Computed values

* stannite-type CuMn2InSe4 in I-42m, No. 121, (001) biaxial strain, ε = -1.5%: DFT-HSE06 lattice constant a 5.779 Å, lattice constant c 12.00 Å, density 5.006 g/cm³, mean distance to the nearest neighbour 2.494 Å, shortest distance from Mn to its first shell of neighbours 2.548 Å, longest distance from Mn to its first shell of neighbours 2.548 Å; vs measured: unstrained CuMn2InSe4 (I-42m): a = 5.811, c = 11.574 Å (powder X-ray diffraction)